DFT results

B8N7P in Pm, monoclinic; r²SCAN (remark: doubtful: it includes the strain energy of another functional's geometry); ΔEf -0.96 eV atom⁻¹
CrNaSe2 in R-3m, rhombohedral, +2% (0001) biaxial strain; r²SCAN; net magnetic moment μ 0.75 μB/atom; vs measured: unstrained CrNaSe2 (R-3m): saturation moment per atom = 0.75 μB (single crystal, in a saturating field, 2 K, SQUID magnetometry)
wurtzite BeSe in P63mc; PBE; calculated smallest direct gap 3.945 eV; vs measured: BeSe (zincblende, F-43m): smallest direct gap = 5.5 eV (direct gap at zone centre)
Sr2ZrTiO6 in Pmm2; vdW-DF-C09 (remark: doubtful: it includes the strain energy of another functional's geometry); ΔEf -3.58 eV atom⁻¹